LiPbN [No. 131], at 4.5 GPa by DFT (PBE) => computed band gap 0.0 eV
AlGa3O6 [R-3] by LAK => computed band gap 4.5 eV [measured: Al0.5Ga1.5O3 (alloy, monoclinic beta, C2/m): band gap 5.15 eV (film, XPS energy loss onset)]
Ca2TiVO6 [No. 123], at 3 GPa by hybrid DFT (HSE06) => computed band gap 0.0 eV
SnGeSiS6 [No. 9], -3% biaxial strain in (001), no Poisson relaxation by HSE06@PBE => computed band gap 2.8 eV
cubic caesium lead bromide [No. 221] by GW (G0W0 from PBE) => computed band gap 2.7 eV
B1 gallium monoarsenide, constrained to the AlAs lattice by DFT (PBEsol) => computed band gap 0.0 eV [measured: unstrained GaAs (sphalerite, F-43m): band gap 1.43 eV (at Γ)]
hexagonal PrH3O3 by HSEsol => computed band gap 4.3 eV
stannic sulfide, isolated sheet by DFT (PBE) => computed band gap 1.5 eV